With HSE06@PBE, we obtain for chalcopyrite zinc silicon phosphide (space group I-42d) a theoretical energy band gap of 2.05 eV. Experiment gives it a band gap of 2.07 eV (chalcopyrite). Calculations on the (001) face of ZrTiO4 (zirconium titanate) (space group P2/c) (10.3 Å film) with HSEsol yield a theoretical energy band gap of 3.78 eV. Experiment gives bulk ZrTiO4 (alloy, Pbcn) a band gap of 3.65 eV (diffuse reflectance at room temperature). With PBE, we obtain for Al8Co3 (space group C2/m) a theoretical energy band gap of 0.00 eV. Calculations on an atomically thin sheet of CrSiTeS2 with HSE06 (remark: not the ground state) yield a theoretical energy band gap of 1.68 eV. With LDA, we obtain for B3N2P (space group Cm) a theoretical energy band gap of 0.00 eV. With HSE06@PBE, we obtain for ZnMg5O6 (space group P-4m2) a theoretical energy band gap of 4.03 eV. With HSE06, we obtain for Sc2BaB2O7 (space group R32) a theoretical energy band gap of 5.79 eV. Calculations on Zn2MgO3 (space group Imm2) with PBE+D3 yield a theoretical energy band gap of 1.45 eV. When Zn2MgO3 (alloy, P63mc) is measured, the band gap is 3.99 eV (film, optical transmission). Calculations on CsKF2 (space group P4/mmm) with HSE06@PBE yield a theoretical energy band gap of 7.02 eV. Calculations on an atomically thin sheet of Zr8S12TeSe3 with PBEsol yield a theoretical energy band gap of 0.44 eV. With SCAN, we obtain for InLiAsCl (space group R3m) a theoretical energy band gap of 1.21 eV. With LDA, we obtain for the (010) face of Sn2STe (space group Cm) (8.5 Å film) a theoretical energy band gap of 0.66 eV. Calculations on the (010) face of GaIn3N4 (space group Cm) (3.4 Å film) with PBEsol+D3(BJ) yield a theoretical energy band gap of 1.42 eV. Calculations on Cd5MgO6 (space group Cm) with AM05+U yield a theoretical energy band gap of 0.18 eV. With LDA, we obtain for the (110) surface of NbTaMo2 (space group Fm-3m) (6.8 Å film) a theoretical energy band gap of 0.00 eV. Calculations on the (11-20) face of Sr2Cl2BrI (space group R3m) (7.2 Å film) with HSE06@PBE yield a theoretical energy band gap of 4.65 eV.